r2SCAN meta-GGA predicts that gadolinium lutetium iron oxide (Gd₂LuFeO₆) [Cmc2₁, No. 36] has a volume of 13 Å³ per atom.
r2SCAN+U+rVV10 gives rhodium oxyhydroxide [Cmc2₁, No. 36] (no spin) a calculated band gap of 0.8 eV.
r2SCAN+U predicts that yttrium manganese aluminum oxide (YMn₃Al₄O₁₂) [Im3̄, No. 204] has a calculated least direct gap of 2.98 eV.
r2SCAN meta-GGA gives BeC₃N₂ [P2₁, No. 4] a density of 2.57 g/cm³, a cohesive energy of 6.37 eV/atom and a states at Fermi level of 0.019 per eV per atom.
GGA-PBEsol predicts that α-dicobalt silicide (remark: the magnetic order is undecided) has a largest atomic moment of 0.29 μB, a magnetisation of 0.16 T, a size of the spin polarisation at Fermi level of 25 % and a lead of parallel spins over the best other order of 3 meV per magnetic atom.
r2SCAN+U predicts that cesium osmium molybdenum oxide (Cs₂Os₂Mo₆O₂₇) [P3̄, No. 147] has a volume of 21 Å³ per atom.
r2SCAN meta-GGA gives cobalt manganese chromium oxide (CoMn₂Cr₂O₈) [Imm2, No. 44] a net moment of 0.7 μB per atom.
r2SCAN meta-GGA predicts that BaZrF6 [Cmme] has a volume of 15 Å³ per atom. As measured, BaZrF6 (Cmme) has a volume of 15.02 Å³/atom (293 K, diffraction).
DD-r2SCANH gives calcium chloride (Ca₂Cl₃) [P6₃mc, No. 186] an excess of the least direct gap over the band gap by DD-r2SCANH of 0.06 eV.
r2SCAN+rVV10 gives sodium ruthenium tungsten oxide (NaRuWO₆) [P2₁/m, No. 11] a net moment of 0.0 μB per atom.
r2SCAN meta-GGA gives GdAuSn [P63mc] a shear modulus of 46 GPa and a Young's modulus of 117 GPa.
GGA-PBE predicts that barium beryllium silicide (BaBeSi) [P6₃/mmc, No. 194] (compare: mixture) has a volume in PBE of 24.15 Å³ per atom and a formation energy in PBE of -0.165 eV per atom.
an optimally tuned hybrid (PBE-based) gives titanium dioxide [C2/m, No. 12] a calculated excess of the least direct gap over the band gap, by the optimally tuned hybrid of 0.28 eV, a tuned share of exact exchange at short range of 21.0 % and a spread of the Wannier function that it's tuned on of 1.09 Å².
r2SCAN+rVV10 predicts that MgSO₃·6H₂O [R3, No. 146] has a density of 1.78 g/cm³, an energy above competing phases of 17 meV/atom and a cohesive energy of 3.85 eV/atom. When MgSO3·6H2O (R3) is measured, the density is 1.723 g/cm³ (hexagonal, calculated from X-ray cell).
HSE06 hybrid DFT predicts that Ca₂P₂Se₆ [P2₁/c, No. 14] has a calculated least direct gap of 3.19 eV.
r2SCAN+rVV10 gives sodium thallium bromide (Na₄TlBr₅) [Immm, No. 71] an energy of formation of -1.6 eV per atom.
r2SCAN meta-GGA gives the Ti-Ru-Sn compound Ti₅Ru₇Sn₃ [P3m1, No. 156] a volume of 15 Å³ per atom.
rev-vdW-DF2 predicts that BeSbO₂F [P2₁, No. 4] has an energy of formation of -2.2 eV per atom.
r2SCAN meta-GGA gives potassium lanthanum niobium oxide (KLa₂NbO₆) [C2/m, No. 12] a calculated band gap of 4.2 eV.
diffusion Monte Carlo on cohesion (with LDA's fixed nodes, against r2SCAN+rVV10) gives ScHSe [P6̄m2, No. 187] a correction by diffusion Monte Carlo to the cohesive energy of -0.19 eV per atom and a lowering of the cohesive energy by diffusion Monte Carlo of 0.19 eV per atom.
r2SCAN meta-GGA predicts that tantalum telluride (TaTe) [R3m, No. 160] has a volume of 25 Å³ per atom.
r2SCAN meta-GGA gives anti-Ruddlesden–Popper Ba₄As₂O [I4/mmm, No. 139] a calculated band gap of 1.0 eV.
r2SCAN meta-GGA gives CsFeOS [Ima2] a largest altermagnetic splitting of 0.23 eV, a mean altermagnetic splitting of 0.032 eV and a lead of the best altermagnetic order over the best other of 102.1 meV per magnetic atom.
HSE06 under pressure (with r2SCAN's cells and pressures) predicts that lithium scandium oxide (Li₃ScO₃) [Pm3̄m, No. 221] has a least direct HSE06 gap's slope with the logarithm of the volume of 1.06 eV.
r2SCAN meta-GGA predicts that BaSr5O6 [Cmmm] has a density of 5.19 g/cm³, an energy above competing phases of 25 meV/atom and a cohesive energy of 5.25 eV/atom.
GGA-PBE gives lanthanum palladium silicide (LaPdSi) [P6₃/mmc, No. 194] an energy of formation of -0.9 eV per atom.
PBEsol+DMFT at 600 K gives strontium manganese hafnium oxide (SrMnHf₂O₆) [Cmcm, No. 63] (double counting: following, kelvin: 600) a magnetic ions' share of the states at the poorer edge of the gap by DMFT, taken as 0 if there is no gap or a wide band sets it of 1 % and a mean lasting moment of the Mn atoms by DMFT of 4.9 μB.
r2SCAN+rVV10 gives RuC₃O₄Br₂ [Cm, No. 8] a volume of 19 Å³ per atom.
r2SCAN+U predicts that nickel oxide (Ni₆O₇) [C2/m, No. 12] has a largest atomic moment of 1.65 μB, a magnetisation of 0.00 T, a size of the spin polarisation at Fermi level of 0.0 % and a lead of parallel spins over the best other order of -51.1 meV per magnetic atom.
r2SCAN+U predicts that Mn₂I₃Cl [C2, No. 5] has a net moment of 0.0 μB per atom.
r2SCAN meta-GGA gives CrH2IO6 [P1] a calculated band gap of 1.4 eV.
r2SCAN meta-GGA predicts that MnF3 [R-3c] has a density of 3.43 g/cm³, an energy above competing phases of -100 meV/atom, a cohesive energy of 4.31 eV/atom and a states at Fermi level of 0.06 per eV per atom. When MnF3 (C2/c) is measured, the cohesive energy is 4.12 eV per atom (heats of formation). When MnF3 (triclinic, distorted rhombohedral, P-1) is measured, the density is 3.66 g/cm³ (powder, X-ray diffraction).